DFT results

- Pd5Te3 (C2, #5): r2SCAN+rVV10 V/N 20.6 Å3/atom
- D019 Fe3Ge (P63/mmc, #194): DFT (r2SCAN) V/N 12.2 Å3/atom; vs observed: volume 12.21 Å³/atom (diffraction)
- Cr8B (Pmmn, #59): DFT (r2SCAN) V/N 11.8 Å3/atom
- Ir2O3F (P21, #4): DFT (r2SCAN) V/N 11.1 Å3/atom
- HfZrPt2GeSi (P21/m): r2SCAN+D4 V/N 16.5 Å3/atom
- Ca4Cu2Fe2O9 (Pmc21, #26): r2SCAN+U V/N 11.9 Å3/atom
- NdCoGe (P4/nmm, #129): DFT (r2SCAN) V/N 20.1 Å3/atom; vs observed: volume 19.38 Å³/atom (diffraction)
- Au2Ir2Te5 (C2/m, #12): r2SCAN+rVV10 V/N 24.4 Å3/atom
- YNbCo (Pnma, #62): DFT (r2SCAN) V/N 19.1 Å3/atom
- Pt2P (P21, #4), non-spin-polarized: DFT (r2SCAN) V/N 16.2 Å3/atom
- Ti3O5 (P-1, #2): r2SCAN+U V/N 10.9 Å3/atom; vs observed: Ti3O5 (Cmcm): volume 10.77 Å³/atom (diffraction)
- Ba2NiGe2P5 (P-1): DFT (r2SCAN) V/N 23.7 Å3/atom
- Fe3NiGe4 (R3, #146): DFT (r2SCAN) V/N 12.9 Å3/atom
- OsSb2O7 (Pnna, #52): r2SCAN+rVV10 V/N 11.3 Å3/atom
- MoSbS4 (P-1, #2): r2SCAN+rVV10 V/N 21.2 Å3/atom
- Cd4As2IF (I-42m): r2SCAN+rVV10 V/N 26.9 Å3/atom
- BaCaPtAs2 (C2/m, #12), non-spin-polarized: DFT (r2SCAN) V/N 25.9 Å3/atom
- Sr3PtC2 (R3m, #160): DFT (r2SCAN) V/N 25.0 Å3/atom
- Ta2VN5 (C2/m, #12): DFT (r2SCAN) V/N 12.1 Å3/atom
- TaCo4Ge4 (P21, #4): DFT (r2SCAN) V/N 13.9 Å3/atom
- CsFeMoO5 (Cmc21, #36): DFT (r2SCAN) V/N 22.5 Å3/atom
- V3GaC (Cmcm, #63): DFT (r2SCAN) V/N 12.0 Å3/atom
- CuSnP (P-3m1, #164): r2SCAN+rVV10 V/N 18.6 Å3/atom
- Er2LuC2 (P-3m1, #164): DFT (r2SCAN) V/N 19.1 Å3/atom
- Mn3Fe3Ge2B (P-62m): DFT (r2SCAN) V/N 12.0 Å3/atom
- Ta6P (Cmcm, #63), non-spin-polarized: r2SCAN+rVV10 V/N 17.1 Å3/atom
- CaFeRuO4 (Pmmn, #59): r2SCAN+U V/N 12.2 Å3/atom
- ScMg3Pd4BiTe3 (P-43m, #215): r2SCAN+rVV10 V/N 21.6 Å3/atom
- MnTiN (P4/mmm, #123): DFT (r2SCAN) V/N 10.9 Å3/atom
- CeYPaO6 (Cmmm, #65): DFT (r2SCAN) V/N 13.0 Å3/atom
- In5W8O20 (P21/c, #14): DFT (r2SCAN) V/N 13.3 Å3/atom
- Ru2VO7 (P21/c, #14): r2SCAN+rVV10 V/N 10.8 Å3/atom